Simulation summary

Formula & Symmetry & System & Method & Remark & Result & expt. \\
\hline
orthorhombic GaAl$_4$PAs$_4$ & #44 & - & r2SCAN & - & calculated band gap 1.81 eV & - \\
trigonal Ta$_3$Co$_2$Cu & #164 & - & PBEsol & - & bulk modulus 218 GPa & - \\
rhombohedral Ga$_3$AlPAs$_3$ & #160 & biaxially strained by +2.4% in the (11$\bar{2}$0) plane & PBEsol & - & volume 22.8 Å³ per atom & - \\
cubic Mg$_2$Er & #227 & - & PBEsol & - & density 4.588 g/cm³; mean distance to the nearest neighbour 3.197 Å; lattice constant a 8.550 Å; mean distance from the Er site to its 16 nearest neighbours 3.584 Å & - \\
rhombohedral Rb$_2$AuI & #166 & - & GAM & - & shear modulus (Hill average) 5.01 GPa; Young's modulus (Hill average) 12.89 GPa; elastic constant C11 16.40 GPa; elastic constant C12 5.75 GPa; elastic constant C13 8.11 GPa & - \\
orthorhombic Sc$_2$Si$_3$ & #44 & - & r2SCAN & - & density 3.181 g/cm³; mean distance to the nearest neighbour 2.498 Å; lattice constant a 3.720 Å; lattice constant b 3.739 Å; lattice constant c 13.07 Å; mean distance from the Sc site to its first shell of neighbours 2.855 Å & - \\
cubic HfCuZn$_2$ & #216 & - & PET-OMat-S (machine-learned potential) & - & longitudinal speed of sound in a polycrystal 4.018 km/s; transverse speed of sound in a polycrystal 1.922 km/s; elastic Debye temperature 259.0 K & - \\
orthorhombic Mg$_3$Hf$_2$ZrIr$_3$Al$_3$ & #44 & - & r²SCAN+D3(BJ)-ATM & doubtful & hole mass (harmonic mean over directions) 0.613 m_e & - \\
Ag2Te2S & C2/m & - & PBEsol & - & lowest optical phonon at the zone centre (negative if imaginary) 27.97 cm⁻¹ & - \\
NiV & Pm-3m & on the lattice of MoV & HSE06 & without LO-TO splitting & top optical phonon 235 cm⁻¹ & - \\
Ti2SSeTe2 & R3m & on the lattice of Mo2SSeTe2 & r²SCAN+rVV10 & - & calculated band gap 0.00 eV & - \\
PbSiO3 & Pm-3m & -4.5% biaxial strain in the (001) plane & LDA & - & volume 9.5 Å³ per atom & unstrained PbSiO3 (P2/c): volume = 14.79 Å³/atom (diffraction) \\
tetragonal SrCuPF & #129 & - & HSE06 & - & energy of formation -1.84 eV per atom & - \\
TiO2(B) & C2/m & - & MS-PBEl & - & calculated smallest direct gap 3.360 eV & TiO2 (anatase, I41/amd): smallest direct gap = 3.5 eV \\
PbSn3S4 & Cmmm & - & WC & - & volume 24.6 Å³ per atom & - \\
Cs4RbCuO2S & P4/mmm & - & r2SCAN & - & calculated band gap 1.13 eV & - \\